| Compound | Space group | Method | V/N [Å3/atom] | measured |
|---|---|---|---|---|
| TaSn2 | Fddd | r2SCAN | 22.4 | volume = 22.04 Å³/atom (diffraction) |